Simulation summary

## InAlZn2 in P4/mmm
PET-OMAD-S (machine-learned potential) results
remark: without LO-TO splitting
top zone-centre optical mode: 229 1/cm

## TiNi4Au in F-43m
r²SCAN results
remark: without LO-TO splitting
top zone-centre optical mode: 409 1/cm

## Ga5P2AsBi2 in C2
GGA-PBEsol results
remark: without LO-TO splitting
top zone-centre optical mode: 344 1/cm

## beta-divanadium pentoxide, ε_biax = +1.2% in the (001) plane
HSE06+D3(BJ) results
remark: without LO-TO splitting
top zone-centre optical mode: 1157 1/cm
experimental value: unstrained V2O5 (P21/m): highest zone-centre phonon = 1017 cm⁻¹ (powder, Raman spectroscopy)

## SiGe in Amm2, sheared by +1.5% between the [100] and [001] axes
GGA-PBEsol results
remark: without LO-TO splitting
top zone-centre optical mode: 471 1/cm
experimental value: Si0.5Ge0.5 (diamond-type random alloy, Fd-3m): highest zone-centre phonon = 490 cm⁻¹ (film, 300 K, Raman scattering)

## Pb2AlNbO6 in Fm-3m
SOGGA results
remark: without LO-TO splitting
top zone-centre optical mode: 811 1/cm

## hafnium germanate in Cmmm
r²SCAN results
remark: without LO-TO splitting
top zone-centre optical mode: 826 1/cm

## Ni2AlSi2 in P-3m1
HISS results
remark: without LO-TO splitting
top zone-centre optical mode: 428 1/cm

## ZrTaSnTe6 in P3m1
r²SCAN+D3(BJ) results
remark: without LO-TO splitting
top zone-centre optical mode: 227 1/cm

## Ga2Al5P4Sb3 in R3m, ε_biax = +1.5% in the (11-20) plane
GGA-PBEsol results
remark: without LO-TO splitting
top zone-centre optical mode: 427 1/cm

## MgZnPbSnSe4 in P2/m
GGA-PBEsol results
remark: without LO-TO splitting
top zone-centre optical mode: 216 1/cm

## CaMgIn in P4/nmm, at 4 GPa
PET-OMat-S (machine-learned potential) results
remark: without LO-TO splitting
top zone-centre optical mode: 260 1/cm

## Ni2AuAl in P4/mmm
SevenNet-0 (machine-learned potential) results
remark: without LO-TO splitting
top zone-centre optical mode: 272 1/cm

## MgYFe4 in F-43m
r²SCAN results
remark: without LO-TO splitting
top zone-centre optical mode: 240 1/cm

## cubic zirconium trialuminide
optB88-vdW results
remark: without LO-TO splitting
top zone-centre optical mode: 305 1/cm

## MgNi2Ga in P4/mmm
SevenNet-l3i5 (machine-learned potential) results
remark: without LO-TO splitting
top zone-centre optical mode: 270 1/cm

## Pb3STe2 in Imm2, cell parameters taken from Hg3STe2
PET-MAD-S 1.6 (machine-learned potential) results
remark: doubtful: the cells may differ in a second way, such as a distortion that only some of them made, so their differences needn't come from the stated change; without LO-TO splitting
top zone-centre optical mode: 239 1/cm

## ilmenite-type cadmium metastannate, -0.75% [11-20] uniaxial strain
GGA-PBEsol results
remark: without LO-TO splitting
top zone-centre optical mode: 598 1/cm

## NiPdAu2Sn8 in I4/mmm
MACE-MPA-0 (machine-learned potential) results
remark: without LO-TO splitting
top zone-centre optical mode: 142 1/cm

## TiW2Al2 in P4/mbm
GGA-PBEsol results
remark: without LO-TO splitting
top zone-centre optical mode: 516 1/cm

## LiSr2CuO4 in P4/mmm, cell parameters taken from LiSr2AgO4
SevenNet-0 (machine-learned potential) results
remark: without LO-TO splitting
top zone-centre optical mode: 455 1/cm

## 3R-copper indium oxide
PBEsol+D3 results
remark: without LO-TO splitting
top zone-centre optical mode: 657 1/cm
experimental value: highest zone-centre phonon = 678 cm⁻¹ (3-layer polytype, powder, Raman)

## Rb2Ga2SiGe in P-6m2, ε_biax = +1% in the (0001) plane
GGA-PBEsol results
remark: without LO-TO splitting
top zone-centre optical mode: 340 1/cm

## Ag2CuIn in P4/mmm
HSE results
remark: without LO-TO splitting
top zone-centre optical mode: 160 1/cm

## Ti3Pd2Zn in P4mm
GGA-PBEsol results
remark: without LO-TO splitting
top zone-centre optical mode: 307 1/cm

## nickel(IV) oxide in P6_3mc
rVV10 results
remark: doubtful: it relaxed to a cell whose proportions differ from the given one's by over 8%; without LO-TO splitting
top zone-centre optical mode: 629 1/cm

## CsCl-type ScCo
PET-OMat-S (machine-learned potential) results
remark: without LO-TO splitting
top zone-centre optical mode: 215 1/cm

## Y3SbSe2 in Immm, on the lattice of Y3SbTe2
MACE-MPA-0 (machine-learned potential) results
remark: without LO-TO splitting
top zone-centre optical mode: 154 1/cm

## CaHgI2 in R-3m
rev-vdW-DF2 results
remark: without LO-TO splitting
top zone-centre optical mode: 219 1/cm

## NbV2C in Cmcm
SevenNet-l3i5 (machine-learned potential) results
remark: without LO-TO splitting
top zone-centre optical mode: 520 1/cm

## Mg4Se3Te in Cm
GGA-PBEsol results
remark: without LO-TO splitting
top zone-centre optical mode: 304 1/cm

## NaGaIn2Cl6 in R-3
r²SCAN results
remark: without LO-TO splitting
top zone-centre optical mode: 296 1/cm